DFT results

At the PBEsol+D3 level, LaFCl$_2$ (P6$_3$/mmc, no. 194) shows an atomic volume of 22.6 Å3/atom.

According to HSE, TiPtGe (P-6m2, no. 187) has an atomic volume of 15.2 Å3/atom.

According to GGA-PBEsol, bct In (+2% uniaxial strain along [001]) has an atomic volume of 25.6 Å3/atom. Experiment gives unstrained In (I4/mmm) a volume of 26.02 Å³/atom (diffraction).

According to HSE, LaAuSeTe (R-3m, no. 166) has an atomic volume of 31.1 Å3/atom.

At the WC level, CdZn$_3$Se$_2$Te$_2$ (R3m, no. 160) shows an atomic volume of 27.0 Å3/atom.

At the AM05 level, Mn$_2$FeIn (F-43m, no. 216) (remark: not the ground state) shows an atomic volume of 13.5 Å3/atom.

At the r²SCAN level, Al$_2$B$_3$N$_5$ (Imm2, no. 44) (+2% biaxial strain in the (001) plane) shows an atomic volume of 7.8 Å3/atom.

At the PET-OMat-S (machine-learned potential) level, ZnPtAs (F-43m) shows an atomic volume of 18.2 Å3/atom.

At the PET-OMat-S (machine-learned potential) level, WC-type MoN (P-6m2) shows an atomic volume of 10.2 Å3/atom. Experiment gives MoN (P63mc) a volume of 10.01 Å³/atom (diffraction).

At the HSE level, Gd3Te2Se (P-3m1) (remark: not the ground state) shows an atomic volume of 28.1 Å3/atom.

At the r2SCAN+SOC level, orthorhombic WP$_2$ shows an atomic volume of 14.8 Å3/atom. In the lab, WP2 (Cmc21) shows a volume of 14.64 Å³/atom (diffraction).

According to TPSS, Nb$_3$Pd (Pm-3n, no. 223) has an atomic volume of 17.2 Å3/atom.

At the r2SCAN+SOC level, BaHBrCl (Pm, no. 6) (at 4 GPa) shows an atomic volume of 24.4 Å3/atom.

At the GGA-PBEsol level, Mg$_2$Zn$_3$S$_2$Se$_3$ (R3m, no. 160) shows an atomic volume of 22.4 Å3/atom.

At the r²SCAN level, Li$_6$Br$_2$ICl$_3$ (P1, no. 1) shows an atomic volume of 23.8 Å3/atom.

At the MACE-MPA-0+D3(BJ) (machine-learned potential) level, ZrS$_3$ (P2$_1$/m, no. 11) (+1.5% uniaxial strain along [100]) shows an atomic volume of 21.0 Å3/atom.